Calculated properties

Task: estimate the HSE06 hybrid DFT result for Al2CTi6 (P-62m).
Answer: theoretical energy band gap 0.0 eV

Q: What does HSE06 hybrid DFT give for SnTe4Ti (P3m1) (-0.75% biaxial strain in the (0001) plane)?
A: The theoretical energy band gap is 0.0 eV.

Q: What does HSE06 hybrid DFT give for AuC2Rb (P4/mmm) (-4.5% uniaxial strain along [001])?
A: The theoretical energy band gap is 2.5 eV.

Q: What does GGA-PBEsol give for LaScO3 (lanthanum scandate) (R3c)?
A: The theoretical energy band gap is 4.2 eV.
In the lab, LaScO3 (Pnma) shows a band gap of 6.0 eV (onset of optical conductivity).